tetragonal Al2GeSe in I-42d, no. 122, (110)-oriented surface, 10.1-Å-thick slab / DFT (LDA) / theoretical smallest direct gap 0.719 eV
monoclinic Mg2CdZnS4 in Cm, no. 8, (010)-oriented surface, 9.9-Å-thick slab / DFT-HSE06 / theoretical smallest direct gap 3.703 eV
triclinic FrGaSSe in P-1, no. 2 / DFT-HSE06 / theoretical smallest direct gap 3.578 eV
monoclinic CaTiF6 in C2/m, no. 12 / HSEsol / theoretical smallest direct gap 7.063 eV
BeZnTe2 in Pna21, (010) surface, 12.4 Å film / HSE12 / theoretical smallest direct gap 3.414 eV
Ag3AsS4 in Pmn21, (100) surface, 11.6 Å film / DFT-HSE06 / theoretical smallest direct gap 2.281 eV
monoclinic Sr2V2O7 in C2/m, no. 12 / HISS+SOC / theoretical smallest direct gap 5.932 eV [observed: Sr2V2O7 (P-1): band gap 2.97 eV (powder, UV-visible absorption edge)]
InAlPAs in Pmn21 / HSE06@PBE / theoretical smallest direct gap 1.972 eV
AgAlS2 in Pna21, (010) surface, 11.8 Å film / HISS / theoretical smallest direct gap 3.781 eV [observed: bulk AgAlS2 (I-42d): band gap 3.19 eV (single crystal, 300 K, thermoreflectance)]
Cd3SSeTe in Imm2, (100) surface, 4.4 Å film / DFT-r2SCAN / theoretical smallest direct gap 2.006 eV
rhombohedral CaBi2S4 in R-3m, no. 166, nanosheet, N = 2 layers / HISS / theoretical smallest direct gap 2.320 eV
trigonal GaAl3As2Sb2 in P3m1, no. 156, (11-20)-oriented surface, 10.4-Å-thick slab / MS1 / theoretical smallest direct gap 1.316 eV
trigonal Hf3S4Se2 in P31m, no. 157 / r²SCAN+D3(BJ)+SOC / theoretical smallest direct gap 1.884 eV
LaBrI2 in P21/m / GW (G0W0@r²SCAN) / theoretical smallest direct gap 4.782 eV
rhombohedral SbAt3 in R-3, no. 148 / HSE03 / theoretical smallest direct gap 1.789 eV / hole mass (harmonic mean over directions) 0.706 m_e
CdAlAsSe in R3m, (11-20) surface, 8.2 Å film / DFT-HSE06 / theoretical smallest direct gap 2.471 eV
tetragonal LaVO4 in I4_1/a, no. 88 / HISS+SOC / theoretical smallest direct gap 5.636 eV
orthorhombic Li5NBr2 in Immm, no. 71, (010)-oriented surface, 12.0-Å-thick slab / HISS / theoretical smallest direct gap 2.615 eV
rhombohedral MgHg4Te5 in R3m, no. 160, (010)-oriented surface, 9.2-Å-thick slab / DFT-r2SCAN / theoretical smallest direct gap 1.218 eV
monoclinic RhTaO4 in P2/c, no. 13, (001)-oriented surface, 5.1-Å-thick slab / GW (G0W0@r²SCAN) / theoretical smallest direct gap 2.430 eV
InGaAsSb in Cm, (010) surface, 6.5 Å film / sX-LDA / theoretical smallest direct gap 0.800 eV
monoclinic K2S2O5 in P2_1/m, no. 11 / HISS / theoretical smallest direct gap 5.600 eV
Bi2Ge2O7 in C2/m, (110) surface, 17.0 Å film / DFT-HSE06 / theoretical smallest direct gap 3.428 eV
Rb2AgAuH6 in I4/mmm, (100) surface, 8.7 Å film / DFT-PBEsol / theoretical smallest direct gap 2.366 eV
monoclinic In5P4Sb in Cm, no. 8, (010)-oriented surface, 8.5-Å-thick slab / r²SCAN+D3(BJ)-ATM / theoretical smallest direct gap 1.507 eV
orthorhombic ScNiP in Pnma, no. 62, (010)-oriented surface, 7.4-Å-thick slab / DFT-HSE06 / theoretical smallest direct gap 0.334 eV
BaAlSiF in P4/nmm, (100) surface, 12.6 Å film / DFT-r2SCAN (remark: doubtful: the gap is so narrow that the bands may be crossed or inverted) / theoretical smallest direct gap 0.064 eV
trigonal HgZn3S4 in P3m1, no. 156, (11-20)-oriented surface, 3.9-Å-thick slab / DFT-HSE06 / theoretical smallest direct gap 3.394 eV
rhombohedral RaGa2Br6 in R3, no. 146, nanosheet, N = 4 layers / HSE06+D3(BJ) / theoretical smallest direct gap 4.120 eV
orthorhombic BaCdS2 in Pnma, no. 62, (001)-oriented surface, 13.8-Å-thick slab / DFT (LDA) / theoretical smallest direct gap 1.935 eV
Cd3Hg2S3Se2 in C2, (100) surface, 14.1 Å film / DFT-PBEsol / theoretical smallest direct gap 0.934 eV
orthorhombic RbCu2I3 in Pnma, no. 62, (100)-oriented surface, 13.9-Å-thick slab / HSE12s / theoretical smallest direct gap 3.740 eV